DFT results

At the r²SCAN level, copper iron tin selenide (I-42m) shows a net spin moment of 0.0 μB per atom.
According to PBEsol, TiNbO₄ (I-4m2) has a net spin moment of 0.1 μB per atom.
At the PBE level, CoPd₂Ni (Cm) shows a net spin moment of 0.8 μB per atom.
At the HSE06 level, manganese monoselenide (R-3m) (at p = 2 GPa) shows a net spin moment of 0.0 μB per atom.
According to r²SCAN, LaPrCl6 (P-6) has a net spin moment of 0.2 μB per atom.
According to PBE+U, GdMn₄Zn₈ (I4/mmm) has a net spin moment of 0.3 μB per atom.
At the PBE level, Co6Cd4B (P63/mmc) shows a net spin moment of 0.6 μB per atom.
According to WC, ScYTi₂O₆ (R32) (at p = 4.5 GPa) has a net spin moment of 0.2 μB per atom.
According to AM05, MnCoC₂O₆ (R-3) has a net spin moment of 0.2 μB per atom.
According to PBEsol, Mn₂ZnS₃ (C2/m) (C2/m site ordering) (remark: not the ground state) has a net spin moment of 1.5 μB per atom.
At the PBE+U level, Li₃NiIrO₅ (P-1) shows a net spin moment of 0.0 μB per atom.
At the PBEsol level, VN (Fm-3m) (on the lattice of NbN) shows a net spin moment of 0.3 μB per atom.
According to SCAN, Bi2FeAlO6 (R3) (+2.4% uniaxial strain along [1-100]) (remark: not the ground state) has a net spin moment of 0.5 μB per atom.
According to HSEsol, Sr₂TiFeO₆ (P4/mmm) has a net spin moment of 0.4 μB per atom.
According to PBEsol, DyLaNi2C4 (Amm2) has a net spin moment of 0.6 μB per atom.
At the PBEsol level, Rb₄CuPBr₃ (P-6m2) (at p = 2 GPa) shows a net spin moment of 0.0 μB per atom.
According to PBEsol, SmPtGa₃ (I-4m2) (remark: not the ground state) has a net spin moment of 1.2 μB per atom.
At the PBEsol level, CrWN₂ (P4/mmm) shows a net spin moment of 0.5 μB per atom.
According to LDA, MnAu (Pm-3m) (lattice fixed to that of MnHg) has a net spin moment of 0.0 μB per atom.
At the PBE+U level, GdFe2BC (Cmcm) shows a net spin moment of 1.1 μB per atom.
At the r²SCAN level, Sr2ZrRuO6 (I4/m) (+4.5% biaxial strain in the (001) plane) shows a net spin moment of 0.2 μB per atom.
According to PBE, Re₂S₃Se (P3m1) has a net spin moment of 0.0 μB per atom.
According to PBE+U, Fe₃V₂O₈ (Cmce) has a net spin moment of 0.9 μB per atom.
At the LAK level, Hf₃VCN₃ (Amm2) ([010], [001] shear strain component = +3%) shows a net spin moment of 0.3 μB per atom.
According to PBE, Mn₂Ru₃Si₃ (Pbam) has a net spin moment of 0.6 μB per atom.
According to PBE, V₆CoCu (P-6m2) has a net spin moment of 0.1 μB per atom.
According to PW91, CdMn4S5 (R-3m) has a net spin moment of 1.8 μB per atom.
According to LDA, Sr₂MnCoO₆ (P4/mmm) has a net spin moment of 0.5 μB per atom.
At the PBEsol level, EuZn2Ge2 (P4/nmm) (+4.5% biaxial strain in the (110) plane) shows a net spin moment of 1.4 μB per atom. In the lab, unstrained EuZn2Ge2 (I4/mmm) shows a saturation moment per atom of 1.32 μB (powder, in a saturating field, 2 K, magnetization at 5.5 T).
According to optB86b-vdW, VReTe₄ (P-6m2) (at p = 0.5 GPa) has a net spin moment of 0.1 μB per atom.
According to PBE, FePt₃ (P4/mmm) has a net spin moment of 0.0 μB per atom. In the lab, Fe0.25Pt0.75 (alloy, Fm-3m) shows a saturation moment per atom of 0.94 μB (4.2 K, magnetization).
According to PBEsol, MnCoPd₃Ni₃ (P-4m2) has a net spin moment of 1.1 μB per atom.